Computed values

Crystal; Space group; Functional; Result; experiment
copper indium diselenide; C2/m, No. 12; PET-OMat-S (machine-learned potential); "G_VRH 19.68 GPa; modulus of elasticity (Hill average) 52.80 GPa; frequency of the highest optical mode at Γ in the computed cell 258.6 cm^-1; energy relative to the ordered R-3m structure 8.228 meV atom⁻¹; ν (Hill average) 0.342; polycrystalline longitudinal sound velocity 3.542 km/s"; "CuInSe2 (I-42d): shear modulus 21.81 GPa (polycrystal, 295 K, from pulse-echo speeds of sound), Poisson's ratio 0.35 (polycrystal, 295 K, from pulse-echo speeds of sound), longitudinal speed of sound 4.143 km/s (polycrystal, 295 K, ultrasonic pulse-echo); CuInSe2 (chalcopyrite, I-42d): Young's modulus 68.8 GPa (ultrasound)"
CdMg3SeTe4Zn; Cm, No. 8; PBEsol; "G_VRH 14.12 GPa; modulus of elasticity (Hill average) 37.95 GPa; ν (Hill average) 0.344; polycrystalline longitudinal sound velocity 3.629 km/s; vt (polycrystal) 1.769 km/s"; -
Pb4SSe3; R-3m; PET-MAD-S 1.6 (machine-learned potential); "G_VRH 23.44 GPa; modulus of elasticity (Hill average) 60.74 GPa; single-crystal elastic constant C11 79.76 GPa; single-crystal elastic constant C12 28.61 GPa; single-crystal elastic constant C13 40.36 GPa; single-crystal elastic constant C33 67.21 GPa"; -
HgTa8; I4/mmm, No. 139; PET-OMAD-S (machine-learned potential); "G_VRH 43.49 GPa; modulus of elasticity (Hill average) 120.9 GPa; single-crystal elastic constant C11 206.9 GPa; single-crystal elastic constant C12 177.6 GPa; single-crystal elastic constant C13 160.6 GPa; single-crystal elastic constant C33 234.1 GPa"; -